hybrid DFT (HSE06) run on tetragonal SrTiO3 (I4/mcm), Gd substituting for Sr, 1 in 8 finished: calculated largest energy gap near the Fermi level = 3.488 eV, calculated ε(lowest unoccupied) − ε(highest occupied) = 0.000 eV; vs expt.: undoped SrTiO3 (perovskite, I4/mcm): band gap = 3.22 eV (single crystal, 8 K, photoluminescence)
hybrid DFT (HSE06) run on CdHgZnS3 (P2_1, no. 4), Ag-on-Hg substitution, 1 in 6 finished: calculated largest energy gap near the Fermi level = 1.789 eV, calculated ε(lowest unoccupied) − ε(highest occupied) = 0.000 eV
SCAN0 run on Sr2SnO4 (P42/ncm), As substituting for Sn, 1 in 4 finished: calculated largest energy gap near the Fermi level = 2.542 eV, calculated ε(lowest unoccupied) − ε(highest occupied) = 0.000 eV; vs expt.: undoped Sr2SnO4 (Cmce): optical gap = 4.6 eV (roughly, at an unstated temperature, by optical absorption)
PBE0 run on Cd4Zn3S5Te2 (R3m, no. 160), neutral Te-on-Zn antisite (site 2 of 3), 42-atom cell finished: calculated largest energy gap near the Fermi level = 1.263 eV, calculated ε(lowest unoccupied) − ε(highest occupied) = 1.263 eV